{"formula": "Zr4N5", "sg": "P21/m", "xc": "r2SCAN", "mean surface energy of the equilibrium shape [J/m²]": 1.20, "share of the equilibrium shape on its main form of face [%]": 41, "flatness of the equilibrium shape": 1.45, "elongation of the equilibrium shape": 1.02, "sphericity of the equilibrium shape": 0.82, "formation energy of a 5 nm particle [eV per atom]": -1.671}
{"formula": "TaFe4Al2", "sg": "R-3m", "xc": "r2SCAN", "shear modulus [GPa]": 92, "Young's modulus [GPa]": 231}
{"formula": "Ta2C", "sg": "P-3m1", "xc": "r2SCAN", "energy of formation [eV per atom]": -0.61, "experiment": "Ta2C (cph metal sublattice): formation enthalpy -210 kJ/mol (298 K)"}
{"formula": "SrMn4(PO4)6", "sg": "R-3", "case": "element: O, u: Mn 0", "xc": "r2SCAN+U with 0 eV on Mn", "energy of a vacancy of O in a face [eV]": 0.01}
{"formula": "Ta2VSe2S4", "sg": "Cm", "xc": "HSE06", "calculated least direct gap [eV]": 1.02, "calculated band gap with spin-orbit coupling [eV]": 0.96}
{"formula": "Mg6V2O9", "sg": "R-3", "xc": "r2SCAN", "remark": "the magnetic order is undecided", "net moment [μB per atom]": 0.00}
{"formula": "RuAl2", "sg": "Fddd", "xc": "HSE06", "calculated band gap [eV]": 0.59, "experiment": "band gap 0.3 eV (polycrystal, 95% dense, Arrhenius fit of resistivity above 500 K)"}
{"formula": "TbZr2Co9", "sg": "R-3m", "xc": "r2SCAN", "density [g/cm³]": 8.78, "energy above competing phases [meV/atom]": 35, "states at Fermi level [per eV per atom]": 1.06}
{"formula": "PtCu3", "sg": "I4132", "xc": "r2SCAN", "energy of formation [eV per atom]": -0.08, "experiment": "PtCu3 (Pm-3m): formation enthalpy -43.19 kJ/mol (powder, direct synthesis calorimetry)"}
{"formula": "Cs2Cu2MgI6", "sg": "P21/m", "case": "(012) surface plane", "xc": "r2SCAN+rVV10", "remark": "perhaps lowered by a distortion", "surface energy [J/m²]": 0.22}
{"formula": "K4OS", "sg": "Pnna", "xc": "HSE06", "net moment [μB per atom]": 0.00}
{"formula": "Sr2ZnO3", "sg": "C2/c", "xc": "r2SCAN", "shear modulus [GPa]": 46, "Young's modulus [GPa]": 118}
{"formula": "MgHg3S4", "sg": "P-43m", "xc": "r2SCAN", "electronic permittivity by r2SCAN": 7.18}
{"formula": "Mg8Mo16O31N", "sg": "Cm", "xc": "r2SCAN+U", "volume [Å³ per atom]": 12.1}
{"formula": "Hf2Nb3Ge4", "sg": "Pnma", "xc": "r2SCAN", "net moment [μB per atom]": 0.00}
{"formula": "Cu16ZnGa6ZrB8S32", "sg": "P-4", "xc": "r2SCANh", "energy of formation [eV per atom]": -0.64}
{"formula": "LiMg2InTe4", "sg": "Pmn21", "xc": "HSE06", "calculated band gap [eV]": 2.63}
{"formula": "Hf2TiGe2", "sg": "P4/mbm", "case": "(221) surface plane", "xc": "r2SCAN", "surface energy [J/m²]": 1.88}
{"formula": "C15 ZrMo2", "sg": "Fd-3m", "xc": "r2SCAN", "remark": "−1.28 eV and −1.12 eV on other faces", "adsorption energy of H2O by r2SCAN [eV]": -1.04}
{"formula": "ZnIr2S4", "sg": "Fd-3m", "case": "start: r²SCAN", "xc": "G₀W₀@r2SCAN", "excess of the least direct gap over the band gap by G0W0 from r2SCAN [eV]": 0.00}
{"formula": "CsAcSiO4", "sg": "Pnma", "xc": "r2SCAN", "bulk modulus [GPa]": 49}
{"formula": "Ca4Sc7HfZr4AsS23", "sg": "P1", "case": "neutral S-site vacancy (V_S), in the sulfur-rich limit", "xc": "r2SCAN+rVV10", "defect formation energy [eV]": 4.01}
{"formula": "Ti2WO7", "sg": "P21/m", "xc": "r2SCAN+rVV10", "bulk modulus [GPa]": 107}
{"formula": "monoclinic Ba2BiSbO6", "xc": "r2SCAN", "calculated band gap [eV]": 2.26}
{"formula": "Rh5Bi8", "sg": "C2/m", "xc": "r2SCAN+rVV10", "density [g/cm³]": 11.91, "energy above competing phases [meV/atom]": 42, "cohesive energy [eV/atom]": 3.99, "states at Fermi level [per eV per atom]": 0.49}
{"formula": "cubic BaF2", "sg": "Fm-3m", "xc": "HSE06", "calculated least direct gap [eV]": 8.88, "experiment": "smallest direct gap 11.0 eV (far-UV reflectance)"}
{"formula": "Na3Al2H9", "sg": "P63/m", "case": "(10-10) surface plane", "xc": "r2SCAN+rVV10", "remark": "about 1.6 eV more on a face of like energy", "semilocal ionisation energy [eV]": 4.30, "semilocal electron affinity [eV]": 1.23}
{"formula": "LaCoAl", "sg": "C2/m", "xc": "r2SCAN", "energy of formation [eV per atom]": -0.32}
{"formula": "BiInO3", "sg": "R3c", "xc": "r2SCAN", "shear modulus [GPa]": 32, "Young's modulus [GPa]": 84}
{"formula": "Cr2Ta2O11", "sg": "R-3m", "xc": "HSE06", "calculated least direct gap [eV]": 3.18, "calculated band gap with spin-orbit coupling [eV]": 3.11}
{"formula": "AlB3C3N2", "sg": "Aem2", "xc": "HSE06", "calculated band gap [eV]": 1.77}
{"formula": "Li2Al2TiSi3O12", "sg": "P21", "xc": "HSE06", "calculated least direct gap [eV]": 6.30}